First-principles data

According to r²SCAN+rVV10 and r²SCAN, monoclinic POF in P2_1 has a largest longitudinal e of 0.14 C/m², a largest longitudinal d of 12.0 pC/N, a largest shear d of 25.8 pC/N, a size of hydrostatic d of 0.4 pC/N, a largest longitudinal g of 285 mV m/N and a largest thickness coupling k2 of 2.5 %.

At the r²SCAN + SOC level, conduction electrons in orthorhombic Ba2TiSe3S in Immm (remark: The undoped crystal's own electrons and holes change the coefficient by 10 μV/K or more up to 10¹⁹ per cm³ at 300 K, up to 10²⁰ at 600 K and up to 10²⁰ at 900 K, and the second set's often at heavier doping and lower temperature too. Those values hang on the gap, and on giving electrons and holes the same relaxation time. r2SCAN usually makes a gap too narrow. HSE06 gives these bands a gap of 0.36 eV) shows a highest power factor over relaxation time (300 K) of 3.5 ×10¹⁰ W/(m K² s), a highest power factor over relaxation time (600 K) of 5.4 ×10¹⁰ W/(m K² s) and a highest power factor over relaxation time (900 K) of 6.9 ×10¹⁰ W/(m K² s).

At the r²SCAN+U level, triclinic BiCoO(AsO4) in P-1 shows a rms displacement at 298 K (Bi, a) of 0.087 Å, a rms displacement at 298 K (Bi, b) of 0.074 Å, a rms displacement at 298 K (Bi, c) of 0.089 Å, a rms displacement at 298 K (Co, a) of 0.080 Å, a rms displacement at 298 K (Co, b) of 0.099 Å and a rms displacement at 298 K (Co, c) of 0.089 Å.

At the r2SCAN level, Sr6ScGa(BO3)6 in R-3 (at 300 K) shows a cubic forces at classical thermal displacements percent of harmonic of 14, a four phonon percent of heat carrying phonons scattering of 5 and a tunnelling percent of conductivity of 15.

According to HSE06, S 2p3/2 in triclinic ScPS4 in P-1 has a binding energy from the valence band top of 160.39 eV.

At the r²SCAN+U level, orthorhombic Na2TiCl4 in Pbam (for T = 300 K) shows a frequency below which heat is carried in 100 nm grains (50%) of 60 cm-1 and a frequency below which heat is carried in 100 nm grains (90%) of 178 cm-1.

At the r2SCAN level, tetragonal LaSF in P4/nmm (for T = 300 K) shows a cubic forces at classical thermal displacements percent of harmonic of 15, a four phonon percent of heat carrying phonons scattering of 5 and a tunnelling percent of conductivity of 3.

According to r2SCAN, MgZn3W4O16 in P2 has an elastic constant (C11) of 298 GPa, an elastic constant (C12) of 119 GPa, an elastic constant (C13) of 116 GPa, an elastic constant (C22) of 221 GPa, an elastic constant (C23) of 104 GPa and an elastic constant (C33) of 246 GPa.

According to r²SCAN+U and HSE06, rhombohedral ErFe3(BO3)4 in R32 has an elastic constant (C11) of 352 GPa, an elastic constant (C12) of 184 GPa, an elastic constant (C13) of 110 GPa, an elastic constant (C33) of 225 GPa, an elastic constant (C44) of 50.1 GPa and an elastic constant (C14) of 29.0 GPa.

According to HSE06 + SOC, conduction electrons in rhombohedral Li3In2(PO4)3 in R-3 has a Seebeck coefficient at 900 K (doping 1e+18 per cm³) of -563 μV/K, a Seebeck coefficient at 900 K (doping 1e+19 per cm³) of -366 μV/K and a Seebeck coefficient at 900 K (doping 1e+20 per cm³) of -179 μV/K.

According to r²SCAN+rVV10, CaIn2P2 in R-3m (at 600 K) has a lattice thermal conductivity within one 100 nm grain (a) of 2.3 W/(m K), a lattice thermal conductivity within one 100 nm grain (b) of 2.3 W/(m K) and a lattice thermal conductivity within one 100 nm grain (c) of 2.0 W/(m K).

At the r2SCAN level, Li3GdSb2 in P-3m1 (at 600 K) shows a lattice thermal conductivity (a) of 2.3 W/(m K), a lattice thermal conductivity (b) of 2.3 W/(m K) and a lattice thermal conductivity (c) of 2.1 W/(m K).

Experiment gives Ir (Fm-3m) a volume of 14.15 Å³/atom (diffraction), a density of 22420 kg/m³ (fcc, 290 K) and a bulk modulus of 355 GPa (fcc). At the r2SCAN level, Ir shows a zero point swelling of 0.21 % of volume, a volume at 300 K of 14.29 Å³/atom, a density at 300 K of 22.33 g/cm³, a static bulk modulus of 377 GPa, a bulk modulus at 0 K of 373 GPa and a bulk modulus at 300 K of 366 GPa.

According to r2SCAN, trigonal Mn2Fe(CN)6 in P-31m has a mean phonon frequency (Mn) of 162 cm-1, a mean phonon frequency (Fe) of 367 cm-1, a mean phonon frequency (C) of 744 cm-1 and a mean phonon frequency (N) of 557 cm-1.

According to r2SCAN, calcite-type GaBO3 in R-3c has a static dielectric constant of 9.9.

At the r2SCAN level, orthorhombic Ta3O7F in Cmmm shows a calculated least direct gap of 3.44 eV and a calculated band gap with spin-orbit coupling of 2.78 eV.

According to r²SCAN + SOC, conduction electrons in rhombohedral Li2Si in R-3m (remark: The undoped crystal's own electrons and holes change the coefficient by 10 μV/K or more up to 10²¹ per cm³ at 300 K, up to 10²¹ at 600 K and up to 10²¹ at 900 K, and the second set's often at heavier doping and lower temperature too. Those values hang on the overlap, and on giving electrons and holes the same relaxation time. r2SCAN can close a real gap. HSE06 gives these bands no gap) has a Seebeck coefficient at 900 K (doping 1e+18 per cm³) of -8 μV/K, a Seebeck coefficient at 900 K (doping 1e+19 per cm³) of -8 μV/K, a Seebeck coefficient at 900 K (doping 1e+20 per cm³) of -8 μV/K and a Seebeck coefficient at 900 K (doping 1e+21 per cm³) of -6 μV/K.

At the r2SCAN level, β-La2WO6 in P2_12_12_1 shows an electronic permittivity of 4.71, an ionic permittivity of 30.3, a refractive index of 2.17, a birefringence of 0.009, a reflectance below the gap of 0.136 and an electronic polarisability of 16.5 Å³ per formula unit.

According to r²SCAN + SOC, tetragonal Hg4Te2SeS in I-42m (remark: The undoped crystal's own electrons and holes change the coefficient by 10 μV/K or more up to 10¹⁹ per cm³ at 300 K, up to 10²⁰ at 600 K and up to 10²⁰ at 900 K, and the second set's often at heavier doping and lower temperature too. Those values, of which some even have their sign reversed, hang on the gap, and on giving electrons and holes the same relaxation time. r2SCAN usually makes a gap too narrow. HSE06 gives these bands no gap) has a undoped Seebeck coefficient (a, 300 K) of -68 μV/K, a undoped Seebeck coefficient (a, 600 K) of -47 μV/K, a undoped Seebeck coefficient (a, 900 K) of -36 μV/K, a undoped Seebeck coefficient (c, 300 K) of -15 μV/K, a undoped Seebeck coefficient (c, 600 K) of -45 μV/K and a undoped Seebeck coefficient (c, 900 K) of -47 μV/K.

According to HSE06 + SOC, Sr5As2P6 in C2/m has a undoped Seebeck coefficient with scattering by density of states (900 K) of -653 μV/K.

According to HSE06, S 2p3/2 in kesterite-type Cu2ZnGeS4 has a binding energy from the valence band top of 161.45 eV.

At the r²SCAN and HSE06 level, triclinic Gd3Lu5O12 in P1 shows a largest longitudinal e of 0.10 C/m², a largest longitudinal d of 0.5 pC/N, a largest shear d of 0.8 pC/N, a size of hydrostatic d of 0.3 pC/N, a largest longitudinal g of 4.2 mV m/N and a largest thickness coupling k2 of 0.0 %.

According to HSE06 + SOC, electrons in Ba2Y3Si2O8F5 in Pba2 has a Seebeck coefficient at 300 K (doping 1e+18 per cm³) of -414 μV/K, a Seebeck coefficient at 300 K (doping 1e+19 per cm³) of -222 μV/K and a Seebeck coefficient at 300 K (doping 1e+20 per cm³) of -75 μV/K.

According to HSE06 + SOC, positive charge carriers (holes) in orthorhombic Zr6O11 in Pmm2 has a Seebeck coefficient at 900 K (doping 1e+18 per cm³) of 594 μV/K, a Seebeck coefficient at 900 K (doping 1e+19 per cm³) of 455 μV/K, a Seebeck coefficient at 900 K (doping 1e+20 per cm³) of 260 μV/K and a Seebeck coefficient at 900 K (doping 1e+21 per cm³) of 102 μV/K.

At the HSE06 level, Ca2SnO4 in Pbam shows an electronic permittivity of 3.49, a refractive index of 1.87, a birefringence of 0.056, a reflectance below the gap of 0.092 and an electronic polarisability of 9.87 Å³ per formula unit.

At the r²SCAN and r²SCAN+rVV10 level, tetragonal Cu2GaAlTe4 in I-4 shows a highest polar longitudinal frequency of 318 cm-1.

According to r²SCAN + SOC, positive charge carriers (holes) in orthorhombic CaYCuS3 in Cmcm has a Seebeck coefficient at 300 K (doping 1e+18 per cm³) of 585 μV/K, a Seebeck coefficient at 300 K (doping 1e+19 per cm³) of 389 μV/K, a Seebeck coefficient at 300 K (doping 1e+20 per cm³) of 205 μV/K and a Seebeck coefficient at 300 K (doping 1e+21 per cm³) of 75 μV/K.

According to HSE06 + SOC, conduction electrons in monoclinic AgAlSeS in Cc has a Seebeck coefficient at 600 K (doping 1e+18 per cm³) of -380 μV/K, a Seebeck coefficient at 600 K (doping 1e+19 per cm³) of -192 μV/K and a Seebeck coefficient at 600 K (doping 1e+20 per cm³) of -61 μV/K.

According to r2SCAN, tetragonal HgBeS2 in I-42d (for T = 600 K) has a lattice thermal conductivity within one 100 nm grain (a) of 0.90 W/(m K), a lattice thermal conductivity within one 100 nm grain (b) of 0.90 W/(m K) and a lattice thermal conductivity within one 100 nm grain (c) of 0.88 W/(m K).

At the r²SCAN+rVV10 level, orthorhombic Li(NH3)I in Cmc2_1 shows a nearest neighbours (N–H) of 1.02 Å, a nearest neighbours (Li–N) of 2.00 Å and a nearest neighbours (Li–I) of 2.79 Å.

At the r2SCAN level, BaMoO3(SeO3) in P21/c shows a mean phonon frequency (Ba) of 83 cm-1, a mean phonon frequency (Mo) of 277 cm-1, a mean phonon frequency (Se) of 259 cm-1 and a mean phonon frequency (O) of 432 cm-1.

According to r²SCAN+U, monoclinic Ca3V2O7 in Cm (remark: has imaginary modes) has a most imaginary phonon frequency of -260 cm-1 and a highest phonon frequency of 763 cm-1.